{"compound": "Ba2TlSbO6", "space_group": "I4/m", "system": "P = 8 GPa", "method": "HSE12s+SOC", "calculated bandgap [eV]": 2.3}
{"compound": "SrMgPO4F", "space_group": "C2/c", "method": "DFT (r2SCAN)", "calculated bandgap [eV]": 6.3}
{"compound": "rutile tin dioxide", "space_group": "P42/mnm", "system": "[001], [110] shear strain component = +1.5%", "method": "HSEsol", "calculated bandgap [eV]": 2.7, "measured": "unstrained SnO2 (P42/mnm): band gap 3.6 eV (300 K, optical)"}
{"compound": "YCuSn", "space_group": "P4/nmm", "method": "DFT (PBEsol)", "calculated bandgap [eV]": 0.0}
{"compound": "TbOF", "space_group": "P4/nmm", "method": "hybrid DFT (HSE06)", "calculated bandgap [eV]": 0.0}
{"compound": "Sr2CdH6", "space_group": "Fm-3m", "method": "DFT (LDA)", "calculated bandgap [eV]": 0.8}
{"compound": "α-tin monosulfide", "space_group": "Pnma", "method": "QSGW", "calculated bandgap [eV]": 1.5, "measured": "band gap 1.07 eV"}
{"compound": "CaPdF6", "space_group": "Fm-3m", "system": "+2% (111) biaxial strain", "method": "LC-ωPBE", "calculated bandgap [eV]": 10.2}
{"compound": "Mo3S3Se2Te", "space_group": "Cm", "method": "rev-vdW-DF2", "calculated bandgap [eV]": 0.8}
{"compound": "ZnCuSnSiAs4", "space_group": "I-4", "method": "DFT (LDA)", "calculated bandgap [eV]": 0.0}
{"compound": "V3Cu", "space_group": "Cmmm", "system": "at 20 GPa", "method": "WC", "calculated bandgap [eV]": 0.0}
{"compound": "stannane", "space_group": "I-43m", "method": "DFT (LDA)", "calculated bandgap [eV]": 4.6}
{"compound": "HfPtPdAg", "space_group": "I-4m2", "method": "DFT (PBEsol)", "calculated bandgap [eV]": 0.0}
{"compound": "LaAgIn2", "space_group": "R3m", "method": "MS0", "calculated bandgap [eV]": 0.0}
{"compound": "SrPtP", "space_group": "P63/mmc", "method": "HISS+SOC", "calculated bandgap [eV]": 0.0}
{"compound": "Co3NiMn4", "space_group": "Im-3m", "method": "HISS", "calculated bandgap [eV]": 0.0}
{"compound": "Ga2PSb", "space_group": "P-4m2", "method": "LC-ωPBE", "calculated bandgap [eV]": 5.2}
{"compound": "MgCd3Te4", "space_group": "P3m1", "system": "+2% uniaxial deformation along [1-100]", "method": "DFT (r2SCAN)", "calculated bandgap [eV]": 1.4}
{"compound": "Pb3CdSn2S6", "space_group": "C2/m", "method": "HISS+SOC", "calculated bandgap [eV]": 0.5}
{"compound": "LiSb3O4F2", "space_group": "Amm2", "method": "DD-RSH-CAM", "calculated bandgap [eV]": 4.5}
{"compound": "Hg4CdSeTe4", "space_group": "R3m", "system": "cell parameters taken from Hg4ZnSeTe4", "method": "DFT (r2SCAN)", "calculated bandgap [eV]": 0.0}
{"compound": "CdTlAs3O6", "space_group": "R3", "method": "hybrid DFT (HSE06)", "calculated bandgap [eV]": 3.7}
{"compound": "Ba2LaRuO6", "space_group": "P-1", "system": "P = 4 GPa", "method": "DFT (r2SCAN)", "remark": "not the ground state", "calculated bandgap [eV]": 1.0}
{"compound": "sodium auride", "space_group": "Fm-3m", "method": "DFT (r2SCAN)", "calculated bandgap [eV]": 1.3}